Computed values

NbO5Sb in #9 | r²SCAN+rVV10 | mean atomic volume 11.6 Å³/atom
CuI in Pnma | HSE06+D3 | calculated smallest direct gap 2.71 eV | calculated band gap with SOC 2.52 eV | mass density 6.32 g/cm³ | energy relative to competing phases 21 meV per atom; vs measured: CuI (F-43m): band gap = 2.95 eV, density = 5.63 g/cm³ (298 K); CuI (γ, F-43m): band gap = 3.1 eV (direct)
PtTi9O20 in Cmmm | DFT-r2SCAN | magnetization M 0.00 Bohr magnetons per atom
ZnN4H8Cl2 in C2/m | DFT-HSE06 | calculated smallest direct gap 6.57 eV
I2Pb in #141 | DFT-HSE06 | hole Fermi surface complexity factor (HSE06) 5.8 | m_h* in the lightest direction (HSE06) 0.24 m_e | HSE06 hole effective mass along the heaviest direction 2.45 m_e | smallest HSE06-calculated vertical energy distance from the hole band to the next band near the VB edge 0.00 eV | assured hole complexity factor calculated with the HSE06 hybrid functional 5.8 | assured hole DOS mass m_dh calculated with the HSE06 hybrid functional 1.11 m_e
Ac2MgO4 in I4/mmm, Sr on Ac's site | r²SCAN, against HSE06's band edges | acceptor energy level E_A measured from the top of the valence band 0.52 eV | depth of the deepest CTL from the closest band edge 0.52 eV
Na3O12SrTa4 in #204 | DFT-r2SCAN | calculated band-gap energy 0.00 eV
BiHf2LuPt3Sn2 in #44 | DFT-r2SCAN | E_form -1.06 eV/atom
InN in F-43m, (331) surface | DFT-r2SCAN | surface formation energy 1.83 J/m^2
HfMn6Sn6 in #191 | DFT-r2SCAN | magnetization M 0.00 Bohr magnetons per atom
NNd5Se4 in #12 | DFT-r2SCAN (remark: 4f moments left out) | magnetization M 0.00 Bohr magnetons per atom
MgZn3O4 in Cm | DFT-r2SCAN | mean atomic volume 11.8 Å³/atom